First-principles data

Q: What does DFT-PBE give for the (100) face of rutile GeO2 (t_film = 4.4 Å)?
A: The theoretical smallest direct gap is 2.420 eV.
Experiment gives bulk GeO2 (rutile, P42/mnm) a band gap of 4.68 eV (10 K, optical absorption).

Q: What does PBE0@PBE give for 2H-WTe2 (P63/mmc)?
A: The theoretical smallest direct gap is 2.146 eV.